DFT results

At the DFT-PBEsol level, MgHg2SeTe2 [P3m1] shows a volume of 32 Å^3/atom.
At the BEEF-vdW level, antiperovskite Mn3CuN [Pm-3m] (remark: not the ground state) shows a total magnetic moment per atom of 1.9 μB/atom.
In the lab, unstrained CaCoOS (P63mc) shows an ordered moment of 2.72 μB (for Co, 8 K, neutron powder diffraction). At the DFT-HSE06 level, CaCoOS [Cmc21] (under +1.5% shear between [010] and [100]) shows a max. Γ phonon freq. (computed cell) of 654.2 cm⁻¹, a maximum local spin moment of 2.444 μB, an energy relative to the unstrained structure of 0.457 meV atom⁻¹ and a τ_shear of 0.575 GPa.
At the r2SCANh+SOC level, CaAg2SiSTe3 [Cm] shows a computed band gap of 2.1 eV.
At the DFT-PBEsol level, lanthanum silver oxide (LaAgO2) [P63/mmc] shows a volume of 19 Å^3/atom.
At the DFT-PBEsol level, wurtzite-stannite Cu2CdSiS4 shows a formation energy from the elements of -0.6 eV/atom.
At the DFT-HSE06 level, indium aluminum nitride (InAl2N3) [P3m1] (ε_[0001] = -3%, uniaxial) shows a computed Eg (direct) of 2.571 eV.
According to DFT-HSE06, CsKCaBrI3 [Imm2] (lattice fixed to that of CsRbCaBrI3) has a lowest zone-center optical phonon frequency (negative if imaginary) of -41.93 cm⁻¹.
At the PET-OMat-S (machine-learned potential) level, CrMoPd8 intermetallic [P4/m] (remark: not the ground state; without LO-TO splitting) shows a top zone-centre optical mode of 204 cm⁻¹.
Measurements on unstrained MgSiO3 (R-3) find a highest zone-centre phonon of 802 cm⁻¹ (powder, 293 K, Raman spectroscopy). At the DFT-PBEsol level, HP-clinoenstatite MgSiO3 (-2.25% (001) biaxial strain) (remark: without LO-TO splitting) shows a top zone-centre optical mode of 1067 cm⁻¹.
At the EAM (force field) level, Ni3Cu intermetallic [I4/mmm] shows a volume of 11 Å^3/atom.
According to PET-MAD-S 1.6+D3(BJ) (machine-learned potential), strontium calcium arsenide (SrCaAs2) [P-6m2] has a volume of 28 Å^3/atom.